Calculated properties

Compound; Symmetry; Method; Remark; Result; expt.
BiTi8O7; Cmmm; DFT-r2SCAN; the magnetic order is undecided; magnetic moment 0.0 μ_B/atom; -
Zr₅TcZn₄; P4/mmm; DFT-r2SCAN; -; formation energy from the elements -0.4 eV per atom; -
BaCo5P3; Cmcm; DFT-r2SCAN; -; "volumetric mass density 7.10 g/cm3; energy relative to competing phases 95 meV atom⁻¹; atomisation energy per atom 4.52 eV per atom; DOS at EF 0.32 per eV per atom"; -
ordered ZnSnSb₀.₅As₁.₅; C2; r2SCANh; -; "theoretical smallest direct gap 0.59 eV; volumetric mass density 5.58 g/cm3; energy relative to competing phases 16 meV atom⁻¹"; -
Ca₁₂Be₁₇O₂₉; F-43m; DFT-r2SCAN; -; cell volume per atom 12 A^3/atom; volume = 11.89 Å³/atom (diffraction)
Fe₄AlGe; P3m1; OFR2; -; "volumetric mass density 7.88 g/cm3; DOS at EF 0.91 per eV per atom"; -
Os5AlSi4; P4/mmm; DFT-r2SCAN; -; B0 302 GPa; -
half-Heusler NbRuSb(110) surface; -; DFT-r2SCAN; -; γ_surf 2.0 J m-2; -
tetragonal BIT; -; DFT-HSE06; -; theoretical smallest direct gap 3.66 eV; -
BaAl₂Te₄; P4/nbm; DFT-r2SCAN; -; "shear elastic modulus 14 GPa; Young's modulus 36 GPa"; -
NbV₃O₈; P2/m; r2SCAN+U; the magnetic order is undecided; magnetic moment 0.3 μ_B/atom; -
W2FeB2; P4/mbm; PBEsol with spin-orbit coupling, self-consistent; -; "MAE per unit volume K from self-consistent PBEsol calculations -3.11 MJ/m³; E_MCA per magnetic atom (self-consistent PBEsol+SOC) -1.02 meV"; -